[r2SCAN+rVV10] monoclinic NiPt₂Mg (C2/m): DOS within ~0.4 eV of E_F = 0.645 states/eV per atom, spin polarization near E_F = -39.94 %, largest atomic spin magnetic moment = 0.835 μB
[HSEsol] delafossite silver indium oxide, -1.2% [11̄00] uniaxial strain: theoretical VBM–CBM gap = 1.62 eV [measured: unstrained AgInO2 (R-3m): band gap 2.0 eV]
[SCAN] cubic tungsten mononitride (WN) (Pm3̄m): average volume per atom = 11.4 Å³/atom [measured: WN (P-6m2): volume 10.23 Å³/atom (diffraction)]
[PET-MAD-S 1.6 (machine-learned potential)] tetragonal Zn₃Be₂S₄Se (I4̄m2): elastic modulus C44 = 58.10 GPa, Poisson's ratio (Voigt–Reuss–Hill average) = 0.268, polycrystalline P-wave velocity = 5.963 km/s, polycrystalline shear wave velocity = 3.359 km/s, Debye temperature from elastic constants = 424.4 K
[SCAN+rVV10] 1T-palladium disulfide: DOS within ~0.2 eV of E_F = 0.227 states/eV per atom, mean Fermi velocity ⟨v_F⟩ = 3.355 10⁵ m/s
[optB88-vdW] L10 PtV, -2% [001] uniaxial strain: DOS within ~0.2 eV of E_F = 0.767 states/eV per atom, mean Fermi velocity ⟨v_F⟩ = 4.161 10⁵ m/s, ΔE vs. the undeformed cell = 6.444 meV atom⁻¹, uniaxial tensile stress (negative in compression) = -6.736 GPa
[PBEsol] pyrite-type SnO2 (Pa-3): lowest q = 0 optical phonon frequency ν_opt (minus sign if imaginary) = 95.79 1/cm
[r2SCAN] tetragonal IrMn₂Ge (P4/mmm) (remark: without LO-TO splitting): maximum zone-center phonon frequency (no LO-TO splitting) = 280 1/cm
[BLYP] orthorhombic Fe₃Ni (Pmmm): magnetic moment = 2.04 Bohr magnetons per atom
[HSE06] hexagonal Sn₂Ti₃Zr₃P (P6̄2m), same cell size and shape as Zr₃Ti₃Ge₂P: theoretical VBM–CBM gap = 0.00 eV
[PBEsol+DMFT] MoP (Cmcm), on the lattice of CrP: highest long-lived on-site d-electron moment in the paramagnetic (PM) phase = 0.053 μB, largest instantaneous d-electron local moment = 1.690 μB, quasiparticle mass renormalization = 1.071
[r2SCAN] orthorhombic ordered CaGe₀.₅Si₀.₅ (Amm2): mass density = 3.110 g/cm³, mean NN distance = 2.803 angstrom, unit cell dimension a = 3.957 angstrom, length of lattice vector b = 4.549 angstrom, lattice parameter c = 10.73 angstrom, ⟨d⟩ from the Ge site to its 2 NNs = 2.512 angstrom
[PBEsol] trigonal Ga₂AgAu₂La (P3̄m1): average volume per atom = 19.9 Å³/atom
[PBEsol] orthorhombic beryllium silicon nitride (Pna2₁), +0.8% (001) biaxial strain: average volume per atom = 8.4 Å³/atom [measured: unstrained BeSiN2 (Pna21): volume 8.36 Å³/atom (diffraction)]
[LDA] tetragonal AuAg₂MnS₄ (I4̄2m): DOS within ~0.2 eV of E_F = 0.473 states/eV per atom, spin polarization near E_F = 63.48 %, largest atomic spin magnetic moment = 2.246 μB
[WC] SrMgPdGe2 (I-4m2): theoretical VBM–CBM gap = 0.00 eV
[GFN1-xTB (tight binding)] spinel zinc gallate (Fd3̄m), -1.5% [110] uniaxial strain (remark: without LO-TO splitting): maximum zone-center phonon frequency (no LO-TO splitting) = 511 1/cm [measured: unstrained ZnGa2O4 (Fd-3m): highest zone-centre phonon 706 cm⁻¹ (powder, Raman)]
[r2SCAN] MgSnO3 (R3c): elastic modulus C33 = 289.1 GPa, elastic modulus C44 = 103.3 GPa, Poisson's ratio (Voigt–Reuss–Hill average) = 0.263, polycrystalline P-wave velocity = 7.378 km/s, polycrystalline shear wave velocity = 4.185 km/s, Debye temperature from elastic constants = 620.6 K
[LDA] MoWN (Pmmn): DOS within ~0.4 eV of E_F = 0.357 states/eV per atom, formation energy referenced to the Pmmn phases of Mo₂N and W₂N = 13.56 meV atom⁻¹, maximum zone-centre phonon frequency ω_max of the modelled cell = 602.7 1/cm
[SevenNet-l3i5 (machine-learned potential)] tetragonal Ir₂BaBP (I4mm): formation energy = -0.74 eV atom⁻¹
[PET-MAD-S 1.6 (machine-learned potential)] 4H-zinc(II) sulfide, +2% [112̄0] uniaxial strain: average volume per atom = 19.8 Å³/atom [measured: unstrained ZnS (4-layer polytype, P63mc): volume 19.81 Å³/atom (diffraction)]
[DD-r2SCANH] rhombohedral SnCu₂Cl₆ (R3): theoretical VBM–CBM gap = 2.79 eV
[rSCAN] cubic CoNbSi (F4̄3m), +1.5% [111] uniaxial strain: ΔE vs. the undeformed cell = 2.791 meV atom⁻¹, uniaxial tensile stress (negative in compression) = 4.264 GPa
[HSE06] K3GeSe3 (C2/m), -1.2% biaxial strain in the (010) plane: theoretical smallest valence-to-conduction band gap at the same k-point = 2.892 eV